Mg2B6O11 in C2, no. 5 / r2SCAN0 / volume per atom: 7.7 Å^3/atom
Sr3Al2Si2 in Immm, no. 71 / PBE / crystallographic density Dx: 3.16 g cm⁻³ / energy relative to the most stable decomposition products: -29 meV atom⁻¹ / E_coh: 3.38 eV atom⁻¹ / DOS at EF: 0.30 per eV per atom
LiYAsH in P-6m2, no. 187 / PBE / magnetization M: 0.00 μ_B/atom
eitelite Na2Mg(CO3)2 / r2SCAN+rVV10 / volume per atom: 10.2 Å^3/atom [lab value: volume = 10.52 Å³/atom (diffraction)]
Ba2NdZn6 in Imma, no. 74 / r2SCAN (remark: 4f levels left out) / computed energy band gap: 0.00 eV
Mg2FeWO6 in R3 / PBE / crystallographic density Dx: 5.89 g cm⁻³ / energy relative to the most stable decomposition products: 89 meV atom⁻¹ / E_coh: 5.63 eV atom⁻¹
La2Mn2O3Se2 in I4/mmm / r2SCAN+rVV10 / max. AM spin splitting: 1.12 eV / mean altermagnetic spin-splitting energy ⟨ΔE⟩: 0.484 eV / energy gain of the most stable altermagnetic configuration over the lowest non-altermagnetic one: -0.1 meV per magnetic atom
orthorhombic LiMgN / r2SCANh / volume per atom: 10.2 Å^3/atom
Ti5Si3C in P6_3/mcm, no. 193 / PBE / crystallographic density Dx: 4.46 g cm⁻³ / energy relative to the most stable decomposition products: -25 meV atom⁻¹ / E_coh: 6.16 eV atom⁻¹ / DOS at EF: 0.62 per eV per atom
Na5AuBi2 in C2/m, no. 12 / r2SCAN / volume per atom: 30.4 Å^3/atom
Ti3Pb in P6_3/mmc, no. 194, no spin / r2SCAN / volume per atom: 18.4 Å^3/atom
Ge2ON2 in Cmc2_1, no. 36 / r2SCANh / magnetization M: 0.00 μ_B/atom
KYSiSe4 in P2_1, no. 4, start: r²SCAN / G0W0 from r2SCAN / smallest direct quasiparticle gap from G0W0 on top of r2SCAN: 3.88 eV / direct QP gap minus fundamental QP gap (G_0W_0 from r2SCAN): 0.09 eV
ZrTiBi in I4/mmm, no. 139 / r2SCAN / magnetization M: 0.04 μ_B/atom
Fr4Sn2S5 in Cmc2_1, no. 36 / r2SCAN / crystallographic density Dx: 4.74 g cm⁻³ / energy relative to the most stable decomposition products: 38 meV atom⁻¹
CoV2O6 in C2 / r2SCAN+U / crystallographic density Dx: 2.86 g cm⁻³ / energy relative to the most stable decomposition products: 31 meV atom⁻¹